First-principles data

## CdSiPAs (Cc, No. 9), (0 1 0) surface, 12.2 Å slab
HISS results
calculated VBM–CBM gap: 1.8 eV

## ScNiSn, thin (100)-oriented layer, ~10 Å thick, outermost Sn replaced by In
HSE06 results
calculated VBM–CBM gap: 0.0 eV

## Sc4InGaN2 (P-6m2, No. 187), (11-20) surface, 6.4 Å slab
HSE06 results
calculated VBM–CBM gap: 0.0 eV

## HfTiN2 (P63/mmc, No. 194), (11-20) surface, 6.1 Å slab
PBEsol results
calculated VBM–CBM gap: 0.0 eV

## Zr2N2O (C2/m, No. 12), (1 0 0) surface, 15.6 Å slab
r2SCAN results
calculated VBM–CBM gap: 1.4 eV

## CsI2 (C2/m, No. 12)
HSE06 results
calculated VBM–CBM gap: 2.5 eV

## W2Al (P-3m1, No. 164)
HSE06 results
calculated VBM–CBM gap: 0.0 eV

## Na5Cl4Br (C2/m, No. 12)
HISS results
calculated VBM–CBM gap: 6.4 eV

## ZrSe2 (R-3m, No. 166)
LDA results
remark: doubtful: the gap is so narrow that the bands may be crossed or inverted
calculated VBM–CBM gap: 0.1 eV
observed: ZrSe2 (P-3m1): band gap 1.18 eV

## AuAsO3 (C2/m), (100) surface, 7.3 Å film
LDA results
calculated VBM–CBM gap: 0.0 eV

## Fe2CoPt3 (P2/m, No. 10)
PBEsol+DMFT results
calculated VBM–CBM gap: 0.0 eV

## InAlP2 (I-42d, No. 122), (1 1 0) surface, 4.0 Å slab
N12 results
calculated VBM–CBM gap: 2.2 eV
observed: Al0.5In0.5P (alloy, F-43m): smallest direct gap 2.69 eV (film, 5 K)